compound	space group	case	theory	remark	result	experiment
triclinic EuMn₃InAl₇Te₁₆	P1, no. 1	-	DFT-HSE06	-	formation energy from the elements -0.7 eV atom⁻¹	-
(201̄) monoclinic GdAl₂₃GeSi₅O₄₈ surface	Pm, no. 6	-	DFT-r2SCAN	-	surface energy σ 1.3 J/m2	-
rhombohedral TlYTeSe	R3̄m, no. 166	-	r2SCAN+rVV10	-	magnetic moment 0.0 μB per atom	-
triclinic Ta₄₈Ge₁₅S	P1, no. 1	-	DFT-r2SCAN	-	crystal density 14.82 g/cm³; formation energy with respect to competing phases 6 meV per atom; cohesive energy 7.26 eV atom⁻¹; DOS at the Fermi level 0.48 per eV per atom	-
rhombohedral Ga₃₁BiAs₈P₂₄	R3m, no. 160	-	r2SCANh	-	atomic volume 21 Å3/atom	-
monoclinic Na₂BiSbSe₄	P2/m, no. 10	-	DFT-r2SCAN	-	K0 39 GPa	-
orthorhombic BaBeNH₃	Pnma, no. 62	-	DFT-r2SCAN	-	crystal density 3.70 g/cm³; cohesive energy 3.60 eV atom⁻¹	-
Nd2GaAlO6	P21/c	-	DFT-HSE06	without LO-TO splitting	highest phonon wavenumber at q = 0 (without LO–TO splitting) 734 1/cm	-
(100) tetragonal CuBe₂GaTe₄ surface	I4̄, no. 82	-	r2SCAN+rVV10	-	surface energy σ 0.9 J/m2	-
orthorhombic ThTeS	Pnma, no. 62	-	DFT-r2SCAN	-	formation energy from the elements -2.0 eV atom⁻¹	-
tetragonal SrCa₃Cu₄N₄	P4̄2m, no. 111	-	DFT-r2SCAN	-	formation energy from the elements -0.6 eV atom⁻¹	-
(101̄0) hexagonal PtMo₂N₃ surface	P6̄m2, no. 187	-	DFT-r2SCAN	-	surface energy σ 2.4 J/m2	-
monoclinic Y₂Cu₅Be₂Al₃	C2/m, no. 12	-	HSEsol	-	formation energy from the elements -0.4 eV atom⁻¹	-
tetragonal NaGe	I4₁/a, no. 88	-	DFT-r2SCAN	-	atomic volume 22 Å3/atom	-
orthorhombic Sc₅Hf₅C₂N₈	Cmmm, no. 65	-	DFT-r2SCAN	-	crystal density 8.94 g/cm³; formation energy with respect to competing phases 36 meV per atom; cohesive energy 7.19 eV atom⁻¹; DOS at the Fermi level 0.15 per eV per atom	-
orthorhombic MnSO₄	Cmcm, no. 63	-	r2SCAN+U	-	maximum atomic magnetic moment μ_max 4.25 μB; saturation magnetisation μ_0M_s 0.00 T; min(E_non-FM) − EFM -5 meV per magnetic atom	ordered moment 4.8 μB (for Mn, at 4.2 K, by neutron diffraction, on a polycrystal)
Ca3Nb4O12F2	C2/c	(010) surface	DFT-r2SCAN	-	surface energy σ 0.9 J/m2	-
orthorhombic BeSiN₂	P2₁2₁2₁, no. 19	-	DFT-r2SCAN	-	me* 0.57 m_0	-
BaAcSiO3N	Pnma	-	SCAN	-	atomic volume 15 Å3/atom	-
monoclinic Ta₂V₂Sn₂C₃	C2/m, no. 12	-	DFT-r2SCAN	-	magnetic moment 0.0 μB per atom	-
triclinic GdIn₇TeSe₁₉	P1, no. 1	-	r2SCAN+rVV10	-	formation energy from the elements -0.5 eV atom⁻¹	-
tetragonal Li₄Zn₂₇TeO₃₂	P4̄, no. 81	O vacancy	the study of a defect (r2SCAN, against HSE06's band edges)	-	O vacancy formation energy under O-poor conditions with the Fermi level at mid-gap -1.26 eV	-
trigonal NaCuZnTe₂	P3m1, no. 156	-	DFT-HSE06	-	atomic volume 26 Å3/atom	-
NaNbTe2	P63/mmc	(10-13) surface	r2SCAN+rVV10	perhaps lowered by a distortion	surface energy σ 0.5 J/m2	-